Calculated properties

BaAg2Nb2O7 in Imm2 was studied in r²SCAN shifted to the HSE06 gap, where its refractive index at long wavelengths equals 2.23, its electronic permittivity equals 4.96, its refractive index at 589 nm equals 2.32, its birefringence at long wavelengths equals 0.122, its birefringence at 589 nm equals 0.163 and its Abbe number equals 17.
Within r²SCAN+rVV10 shifted to the HSE06 gap, orthorhombic SnMgBa2Te5 in No. 36 is found to have a refractive index at long wavelengths of 3.24, an electronic permittivity of 10.5, a refractive index at 589 nm of 2.97, a birefringence at long wavelengths of 0.480, a birefringence at 589 nm of 0.411 and an onset of direct absorption at 1 per μm of 0.43 eV.
Within r²SCAN+U shifted to the HSE06 gap, monoclinic RbFe3C4O12 in No. 5 is found to have a refractive index at long wavelengths of 1.91, an electronic permittivity of 3.64, a refractive index at 589 nm of 1.84, a birefringence at long wavelengths of 0.214, a birefringence at 589 nm of 0.245 and an onset of direct absorption at 1 per μm of 0.91 eV.
trigonal NiPbIO6 in No. 149 was studied in r²SCAN shifted to the HSE06 gap, where its refractive index at long wavelengths equals 2.33, its electronic permittivity equals 5.45, its refractive index at 589 nm equals 2.61, its birefringence at long wavelengths equals 0.198, its birefringence at 589 nm equals 0.790 and its onset of direct absorption at 1 per μm equals 1.74 eV.
trigonal SnNpInCl6 in No. 163 was studied in r²SCAN+rVV10 shifted to the HSE06 gap, where its refractive index at long wavelengths equals 1.88, its electronic permittivity equals 3.54, its refractive index at 589 nm equals 1.93, its birefringence at long wavelengths equals 0.073, its birefringence at 589 nm equals 0.082 and its Abbe number equals 24.
monoclinic InMnRbCl4 in No. 11 was studied in r²SCAN+U+rVV10 shifted to the HSE06 gap, where its refractive index at long wavelengths equals 1.85, its electronic permittivity equals 3.43, its refractive index at 589 nm equals 1.92, its birefringence at long wavelengths equals 0.040, its birefringence at 589 nm equals 0.064 and its Abbe number equals 16.
rhombohedral PbNa3Cs3Br8 in No. 166 was studied in r²SCAN+rVV10 shifted to the HSE06 gap, where its refractive index at long wavelengths equals 1.76, its electronic permittivity equals 3.09, its refractive index at 589 nm equals 1.80, its birefringence at long wavelengths equals 0.001, its birefringence at 589 nm equals 0.000 and its Abbe number equals 25.
Within r²SCAN shifted to the HSE06 gap, monoclinic RuNiSe4 in No. 14 is found to have a refractive index at long wavelengths of 3.89, an electronic permittivity of 15.1, a refractive index at 589 nm of 4.74, a birefringence at long wavelengths of 0.198, a birefringence at 589 nm of 0.357 and an onset of direct absorption at 1 per μm of 1.09 eV.
Within r²SCAN+U shifted to the HSE06 gap, monoclinic FeSnP2O8 in No. 11 is found to have a refractive index at long wavelengths of 1.73, an electronic permittivity of 3.00, a refractive index at 589 nm of 1.76, a birefringence at long wavelengths of 0.021, a birefringence at 589 nm of 0.028 and an onset of direct absorption at 1 per μm of 4.30 eV.
monoclinic HgBiK2O4 in No. 5 was studied in r²SCAN shifted to the HSE06 gap, where its refractive index at long wavelengths equals 2.13, its electronic permittivity equals 4.55, its refractive index at 589 nm equals 2.71, its birefringence at long wavelengths equals 0.242, its birefringence at 589 nm equals 0.621 and its onset of direct absorption at 1 per μm equals 1.92 eV.
rhombohedral ZrCuNS in No. 166 was studied in r²SCAN shifted to the HSE06 gap, where its refractive index at long wavelengths equals 2.88, its electronic permittivity equals 8.31, its refractive index at 589 nm equals 3.10, its birefringence at long wavelengths equals 0.138, its birefringence at 589 nm equals 0.165 and its onset of direct absorption at 1 per μm equals 2.94 eV.
Within r²SCAN+rVV10 shifted to the HSE06 gap, monoclinic ThPbTl2Se4 in No. 10 is found to have a refractive index at long wavelengths of 3.01, an electronic permittivity of 9.05, a refractive index at 589 nm of 3.54, a birefringence at long wavelengths of 0.025, a birefringence at 589 nm of 0.287 and an onset of direct absorption at 1 per μm of 2.05 eV.
Within r²SCAN+rVV10 shifted to the HSE06 gap, monoclinic SmBaCl5 in No. 15 is found to have a refractive index at long wavelengths of 1.86, an electronic permittivity of 3.46, a refractive index at 589 nm of 1.89, a birefringence at long wavelengths of 0.037, a birefringence at 589 nm of 0.039 and a Abbe number of 41.
monoclinic NH4SnSO4F in No. 14 was studied in r²SCAN+rVV10 shifted to the HSE06 gap, where its refractive index at long wavelengths equals 1.68, its electronic permittivity equals 2.83, its refractive index at 589 nm equals 1.71, its birefringence at long wavelengths equals 0.050, its birefringence at 589 nm equals 0.059 and its Abbe number equals 37.
Experiment gives PtRb2Cl6 (Fm-3m) a refractive index of 1.817 (powder, at 589 nm, grain immersion in white light). Within r²SCAN+rVV10 shifted to the HSE06 gap, cubic PtRb2Cl6 in No. 225 is found to have a refractive index at long wavelengths of 1.91, an electronic permittivity of 3.65, a refractive index at 589 nm of 1.98, a Abbe number of 18, an onset of direct absorption at 1 per μm of 3.64 eV and a calculated onset above band gap of 0.48 eV.
Within r²SCAN+rVV10 shifted to the HSE06 gap, NaGeAsSe3 in P21/m is found to have a refractive index at long wavelengths of 3.59, an electronic permittivity of 12.9, a refractive index at 589 nm of 4.50, a birefringence at long wavelengths of 0.781, a birefringence at 589 nm of 1.604 and an onset of direct absorption at 1 per μm of 1.43 eV.
Measurements on As2S3 (amorphous) find a refractive index of 2.521 (at 800 nm). Measurements on As2S3 (orpiment, P21/c) find a size of the birefringence of 0.62 (at 589 nm). Measurements on As2S3 (phase not stated) find an electronic permittivity of 7.5. anorpiment (As2S3) was studied in r²SCAN+rVV10 shifted to the HSE06 gap, where its refractive index at long wavelengths equals 2.57, its electronic permittivity equals 6.60, its refractive index at 589 nm equals 2.76, its birefringence at long wavelengths equals 0.188, its birefringence at 589 nm equals 0.230 and its Abbe number equals 10.
Within r²SCAN+rVV10 shifted to the HSE06 gap, monoclinic K2SbBr5 in No. 5 is found to have a refractive index at long wavelengths of 1.89, an electronic permittivity of 3.59, a refractive index at 589 nm of 2.07, a birefringence at long wavelengths of 0.024, a birefringence at 589 nm of 0.230 and an onset of direct absorption at 1 per μm of 2.36 eV.
Within r²SCAN shifted to the HSE06 gap, rhombohedral K2RbSbF6 in No. 146 is found to have a refractive index at long wavelengths of 1.51, an electronic permittivity of 2.28, a refractive index at 589 nm of 1.53, a birefringence at long wavelengths of 0.029, a birefringence at 589 nm of 0.032 and a Abbe number of 42.
monoclinic LuRbGeS3 in No. 11 was studied in r²SCAN+rVV10 shifted to the HSE06 gap, where its refractive index at long wavelengths equals 2.46, its electronic permittivity equals 6.08, its refractive index at 589 nm equals 2.76, its birefringence at long wavelengths equals 0.445, its birefringence at 589 nm equals 0.881 and its onset of direct absorption at 1 per μm equals 1.88 eV.
6H-TcBaO3 was studied in r²SCAN shifted to the HSE06 gap, where its refractive index at long wavelengths equals 2.50, its electronic permittivity equals 6.25, its refractive index at 589 nm equals 2.71, its birefringence at long wavelengths equals 0.155, its birefringence at 589 nm equals 0.209 and its Abbe number equals 7.1.
Within r²SCAN shifted to the HSE06 gap, orthorhombic RhSbSe in No. 29 is found to have a refractive index at long wavelengths of 4.16, an electronic permittivity of 17.3, a refractive index at 589 nm of 5.42, a birefringence at long wavelengths of 0.012, a birefringence at 589 nm of 0.446 and an onset of direct absorption at 1 per μm of 1.58 eV.
Within r²SCAN shifted to the HSE06 gap, La3NbO7 in C2221 is found to have a refractive index at long wavelengths of 2.08, an electronic permittivity of 4.31, a refractive index at 589 nm of 2.13, a birefringence at long wavelengths of 0.039, a birefringence at 589 nm of 0.044 and a Abbe number of 31.
Within r²SCAN+rVV10 shifted to the HSE06 gap, triclinic TaBrCl4 in No. 2 is found to have a refractive index at long wavelengths of 2.06, an electronic permittivity of 4.23, a refractive index at 589 nm of 2.15, a birefringence at long wavelengths of 0.090, a birefringence at 589 nm of 0.120 and a Abbe number of 15.
BaTa2O6 in Pbam was studied in r²SCAN shifted to the HSE06 gap, where its refractive index at long wavelengths equals 2.06, its electronic permittivity equals 4.26, its refractive index at 589 nm equals 2.11, its birefringence at long wavelengths equals 0.101, its birefringence at 589 nm equals 0.119 and its Abbe number equals 32.
Within r²SCAN+U shifted to the HSE06 gap, cubic CrIn2LiCl6 in No. 225 is found to have a refractive index at long wavelengths of 2.07, an electronic permittivity of 4.27, a refractive index at 589 nm of 2.15, an onset of direct absorption at 1 per μm of 3.87 eV, a calculated onset above band gap of 1.29 eV and an onset of direct absorption at 10 per μm of 4.17 eV.
Within r²SCAN+rVV10 shifted to the HSE06 gap, monoclinic C10H8Cl2O3 in No. 9 is found to have a refractive index at long wavelengths of 1.81, an electronic permittivity of 3.27, a refractive index at 589 nm of 1.87, a birefringence at long wavelengths of 0.463, a birefringence at 589 nm of 0.557 and a Abbe number of 16.
Within r²SCAN shifted to the HSE06 gap, K2TlAl3F12 in R-3m is found to have a refractive index at long wavelengths of 1.46, an electronic permittivity of 2.14, a refractive index at 589 nm of 1.47, a birefringence at long wavelengths of 0.004, a birefringence at 589 nm of 0.004 and a Abbe number of 59.
Within r²SCAN+rVV10 shifted to the HSE06 gap, rhombohedral Bi3Mg3La in No. 148 is found to have a refractive index at long wavelengths of 3.66, an electronic permittivity of 13.4, a refractive index at 589 nm of 4.50, a birefringence at long wavelengths of 0.199, a birefringence at 589 nm of 0.610 and an onset of direct absorption at 1 per μm of 1.39 eV.
Within r²SCAN+rVV10 shifted to the HSE06 gap, C8H4O4Sn in C2 is found to have a refractive index at long wavelengths of 1.90, an electronic permittivity of 3.61, a refractive index at 589 nm of 1.97, a birefringence at long wavelengths of 0.215, a birefringence at 589 nm of 0.251 and a Abbe number of 18.
Within r²SCAN shifted to the HSE06 gap, PuHfO3 in Pnma is found to have a refractive index at long wavelengths of 2.89, an electronic permittivity of 8.34, a refractive index at 589 nm of 2.87, a birefringence at long wavelengths of 0.091, a birefringence at 589 nm of 0.235 and an onset of direct absorption at 1 per μm of 1.34 eV.
orthorhombic LiHSeO3 in No. 19 was studied in r²SCAN shifted to the HSE06 gap, where its refractive index at long wavelengths equals 1.69, its electronic permittivity equals 2.86, its refractive index at 589 nm equals 1.71, its birefringence at long wavelengths equals 0.121, its birefringence at 589 nm equals 0.130 and its Abbe number equals 42.